Calculated properties

| formula | symmetry | functional | formation energy per atom [eV/atom] | experiment |
|---|---|---|---|---|
| SiSe | Cmc21 | r²SCAN+rVV10 | -0.33 | - |
| TiVO4 | C2221 | r²SCAN+U | -2.85 | - |
| rhombohedral SbSiTe₃ | R-3, No. 148 | r²SCAN | -0.15 | - |
| Ca2BiO2(AsO4) | Cmc21 | r²SCAN+rVV10 | -2.35 | - |
| tetragonal Pd₄Co | I4/mmm, No. 139 | r²SCAN | -0.02 | - |
| tetragonal AlInAg₂Se₄ | I-4, No. 82 | r²SCAN | -0.64 | - |
| rock-salt lithium chloride | - | r²SCAN | -2.07 | formation enthalpy -408.3 kJ/mol, or -2.116 eV per atom (at 298 K) |
| triclinic HgAg₂GeTeSe₃ | P1, No. 1 | r²SCAN | -0.22 | - |